First-principles data

Calculations on CaMgPt$_6$O$_8$ (No. 200) (+2% biaxial strain in the (110) plane) with DFT (PBEsol) yield a calculated bandgap of 0.00 eV.
Calculations on AlB$_3$N$_4$ (No. 187) with HSE06 hybrid DFT yield a calculated bandgap of 4.34 eV.
With HSE06@PBE, we obtain for ordered W$_{0.5}$Mo$_{0.5}$Te$_2$ (No. 187) (-0.8% biaxial strain in the (0001) plane) a calculated bandgap of 1.09 eV.
Calculations on ordered AlP$_{0.75}$Sb$_{0.25}$ (No. 8) (+3.6% shear strain between [010] and [001]) with WC yield a calculated bandgap of 0.52 eV.
Calculations on Ga$_4$Al$_2$P$_3$As$_3$ (No. 156) with HSE06@PBE yield a calculated bandgap of 1.60 eV.
With HSE06@PBE, we obtain for ordered InP$_{0.5}$As$_{0.5}$ (No. 115) a calculated bandgap of 0.77 eV.
With PBE+D3(BJ), we obtain for WMoS3Se (P3m1) (-2.4% uniaxial strain along [0001]) a calculated bandgap of 0.54 eV.
Calculations on CsSrF3 (Pm-3m) with HSE06@PBE yield a calculated bandgap of 8.53 eV.
Calculations on a two-dimensional crystal of gallium antimonide with HSE03 yield a calculated bandgap of 0.00 eV.
With HSE06@PBE, we obtain for ordered InSe$_{0.5}$S$_{0.5}$ (No. 160) (+1.12% shear strain between [1-100] and [0001]) a calculated bandgap of 0.94 eV.
Calculations on ordered In$_{1.5}$Al$_{0.5}$O$_3$ (No. 146) (+1.6% biaxial strain in the (0001) plane) with HSE06@PBE yield a calculated bandgap of 2.86 eV.
Calculations on a two-dimensional crystal of tungsten disulfide with DFT (PBE) yield a calculated bandgap of 1.81 eV.
Calculations on Ag4AsF (R-3m) (at 5 GPa) with PBE+D3(BJ) yield a calculated bandgap of 0.00 eV.
Calculations on In$_2$GaAs$_3$ (No. 119) (-2.4% biaxial strain in the (001) plane) with HSE06 hybrid DFT yield a calculated bandgap of 0.41 eV.
With RPBE, we obtain for 4H-silicon a calculated bandgap of 0.66 eV. In the lab, Si (diamond, Fd-3m) shows a band gap of 1.14 eV (298 K).
With rev-vdW-DF2, we obtain for CdZn$_5$O$_6$ (No. 156) a calculated bandgap of 0.17 eV.
Calculations on ordered In$_{0.5}$Ga$_{0.5}$P$_{0.5}$As$_{0.5}$ (No. 8) with DFT-LDA (remark: doubtful: the gap is so narrow that the bands may be crossed or inverted) yield a calculated bandgap of 0.08 eV.
With GW (G0W0@PBE), we obtain for bismuth tellurochloride (No. 186) (+1.5% uniaxial strain along [0001], other dimensions held) a calculated bandgap of 1.91 eV. Measurements on unstrained BiTeCl (polar hexagonal layered, P63mc) find a band gap of 0.7 eV (optical spectroscopy).
Calculations on rutile titanium dioxide (No. 136) with GW (G0W0@PBE) yield a calculated bandgap of 3.06 eV. In the lab, TiO2 (P42/mnm) shows a band gap of 3.0 eV (rutile).
Calculations on InCrO3 (R3c) with DFT (PBE) yield a calculated bandgap of 0.85 eV.
Calculations on hcp yttrium (No. 194) (at 4.5 GPa) with revPBE yield a calculated bandgap of 0.00 eV. When Y (α, P63/mmc) at ambient pressure is measured, the band gap is 0 eV (a metal, no gap).
With DFT (PBEsol), we obtain for NiWO4 (P2/c) (-3.6% uniaxial strain along [001]) a calculated bandgap of 0.38 eV. When unstrained NiWO4 (wolframite, P2/c) is measured, the band gap is 2.97 eV.
With HSEsol, we obtain for TiGeSi$_2$N$_4$O$_2$ (No. 1) (+1% uniaxial strain along [010]) a calculated bandgap of 3.99 eV.
Calculations on ordered Ga$_{0.5}$Al$_{0.5}$N (No. 156) (-1% uniaxial strain along [0001]) with DFT-LDA yield a calculated bandgap of 3.17 eV.
With DFT (PBE), we obtain for VPt2Se4Te2 (P-3m1) (-2% biaxial strain in the (0001) plane) a calculated bandgap of 0.00 eV.
With r2SCAN meta-GGA, we obtain for PbMnO3 (P63/mmc) a calculated bandgap of 1.02 eV.
With LDA (VWN), we obtain for Cd3S2Se (Cm) (-2.25% biaxial strain in the (100) plane) a calculated bandgap of 0.60 eV.
With GW (G0W0@PBE), we obtain for 2H-tungsten diselenide (No. 194) (remark: doubtful) a calculated bandgap of 1.47 eV. Experimentally, it has a band gap of 1.2 eV (layer-type).
With DFT-LDA, we obtain for ordered MoSe$_{0.5}$Te$_{1.5}$ (No. 6) (+2% biaxial strain in the (001) plane) a calculated bandgap of 0.00 eV.
Calculations on BaPbZr$_2$O$_6$ (No. 25) (-0.8% uniaxial strain along [001]) with PBE0@PBE yield a calculated bandgap of 5.60 eV.
Calculations on BaPbHf2O6 (P4/mmm) with HSE06@PBE yield a calculated bandgap of 4.70 eV.
With DFT (PBE), we obtain for Sr$_2$TiN$_2$F$_2$ (No. 139) a calculated bandgap of 0.25 eV.